Simulation summary

We ran PBEsol on Cd1 Hg1 Se8 Si2 Tl4 in P-42m, tetragonal and found that its elastic constant C13 is 18.85 GPa, its elastic constant C33 is 75.08 GPa, its elastic constant C44 is 9.12 GPa, its median energy of the optical transitions is 3.905 eV, its Poisson's ratio (Hill average) is 0.332 and its longitudinal speed of sound in a polycrystal is 2.538 km/s.
We ran EAM (force field) on face-centered cubic Mo and found that its volume is 17.5 Å³/atom. Measurements on Mo (Im-3m) find a volume of 15.57 Å³/atom (diffraction).
We ran r2SCAN on Bi1 Fe1 O6 Sn1 Sr1 in R3, rhombohedral (remark: not the ground state) and found that its volume is 12.9 Å³/atom.
We ran LDA (VWN) on Ag7Cu in Cmmm and found that its density of states within about 0.2 eV of the Fermi level is 0.246 states/eV per atom.
When the lanthanum iron silicide LaFeSi in P4/nmm, tetragonal (+1.5% biaxial strain in the (100) plane) is calculated with optB88-vdW, the volume is 20.3 Å³/atom.
We ran LDA on CoNiInSb in Pmma (+1.5% biaxial strain in the (100) plane) and found that its volume is 16.3 Å³/atom.
When intermetallic Mn4Ir3PtSn4 in P-43m, cubic (spins up-up-down-down) is calculated with BLYP, the net moment is 0.00 μB/atom.
We ran PBEsol on H2 Lu1 O2 S2 Y1 in Pm, monoclinic and found that its hole mass (harmonic mean over directions) is 0.953 m_e and its median energy of the optical transitions is 6.467 eV.
When intermetallic CrPt6In in P4/mmm, tetragonal is calculated with PBEsol+DMFT, the largest lasting moment of a d shell in the paramagnet is 3.247 μB and the largest instantaneous moment of a d shell is 3.558 μB.
When L12 NbRu3 in Pm-3m, cubic (+1.2% uniaxial strain along [110]) is calculated with PBEsol (remark: doubtful), the energy relative to the unstrained cell is 1.832 meV/atom.
When the manganese titanium fluoride MnTiF6 in P-1, triclinic (-3% biaxial strain in the (010) plane) is calculated with PBEsol (remark: doubtful), the volume is 13.5 Å³/atom.
When the calcium zirconium niobium oxide CaZrNb2O8 in I-4m2, tetragonal (+3% shear strain between [110] and [001]) is calculated with HSE06, the computed smallest direct gap is 4.840 eV, the median energy of the optical transitions is 9.728 eV, the energy relative to the unstrained cell is 0.624 meV/atom and the shear stress is 0.654 GPa.
We ran HSE06 on YWN3 in C2/c (at 2.5 GPa) and found that its computed band gap is 3.49 eV.
When gamma-SeO2 (+5.4% shear strain between [001] and [100]) is calculated with r2SCAN+D3(BJ), the computed band gap is 4.02 eV.
We ran r2SCAN+D3(BJ)-ATM on the titanium tungsten oxide Ti2W3O12 in Pbcn, orthorhombic and found that its net moment is 0.12 μB/atom.
When intermetallic GdAu2Pb in Fm-3m, cubic is calculated with LDA+U, the computed band gap is 0.00 eV.